Calculated properties

Q: What does HSE06 give for Zn5TeSe4 (I-4m2, No. 119)?
A: The calculated minimum direct band gap is 1.99 eV, the calculated band gap in the presence of spin-orbit coupling is 1.76 eV, the ρ_calc is 5.26 g/cm3 and the decomposition energy (negative if stable) is 14 meV per atom.

Q: What does HSE06 give for chalcopyrite-type LiPN2?
A: The calculated minimum direct band gap is 6.05 eV, the ρ_calc is 2.96 g/cm3 and the decomposition energy (negative if stable) is -210 meV per atom.

Experiment gives MgAl2S4 (Pnma) a band gap of 4.14 eV (single crystal, 300 K, optical energy gap).
Q: What does HSE06 give for MgAl2S4 (Fd-3m)?
A: The calculated minimum direct band gap is 3.53 eV.

Task: estimate the HSE06 result for CaBe2N2 (I4/mcm).
Answer: calculated minimum direct band gap 3.79 eV

Q: What does HSE06 give for CdSiAsP (I2_12_12_1, No. 24)?
A: The calculated minimum direct band gap is 1.86 eV, the calculated band gap in the presence of spin-orbit coupling is 1.84 eV, the ρ_calc is 4.53 g/cm3 and the decomposition energy (negative if stable) is 7 meV per atom.

Task: estimate the HSE06 result for Na2K4TeO6 (P2_1/c, No. 14).
Answer: calculated minimum direct band gap 4.14 eV

Q: What does HSE06 give for KTm2Cu3Se5 (Cmcm) (remark: 4f levels left out)?
A: The calculated minimum direct band gap is 2.10 eV.

When Ta2BaO6 (hexagonal, P6/mmm) is measured, the density is 7.65 g/cm³ (experimental density). When Ta2BaO6 (tetragonal, P4/mbm) is measured, the band gap is 3.8 eV.
Q: What does HSE06 give for Ta2BaO6 (Pbam, No. 55)?
A: The calculated minimum direct band gap is 5.11 eV, the ρ_calc is 7.92 g/cm3 and the decomposition energy (negative if stable) is 7 meV per atom.

In the lab, FeYO3 (Pnma) shows a band gap of 2.58 eV.
Task: estimate the HSE06 result for FeYO3 (R-3c, No. 167).
Answer: calculated minimum direct band gap 3.71 eV and calculated band gap in the presence of spin-orbit coupling 3.71 eV

Task: estimate the HSE06 result for K2NiF4-type ZrBa2O4.
Answer: calculated minimum direct band gap 4.78 eV

Task: estimate the HSE06 result for Ca4N2S (Pnma, No. 62).
Answer: calculated minimum direct band gap 3.01 eV

Q: What does HSE06 give for InScSe2 (R-3m, No. 166)?
A: The calculated minimum direct band gap is 1.45 eV and the calculated band gap in the presence of spin-orbit coupling is 0.45 eV.